DFT results

According to VASP (PBE+U), the mercury defect in Al8Ga27In1N36 has a hole capture barrier height of 0.398 eV and an electron capture coefficient (radiative) of 0.300 10⁻¹³ cm³/s. In experiments on BiI3 (R-3), the smallest direct gap is 1.96 eV (single crystal, spectroscopic ellipsometry). In experiments on BiI3 (hexagonal, R-3), the density is 5.778 g/cm³ (288 K). At the HSE06+D3 level, BiI3 (P-31m) shows a calculated minimum direct energy gap of 2.77 eV, a ρ of 6.08 g/cc and an energy relative to the most stable decomposition products of -142 meV per atom. According to r2SCAN-D4 geometry with van der Waals radii, Ni(pyrazine)2ZrF6 at +0.9% strain has a largest free sphere diameter Df of 3.06 angstrom. At the HSE06 level, beryllium cobalt oxide (BeCo2O4) (P-3m1) shows a calculated minimum direct energy gap of 3.62 eV.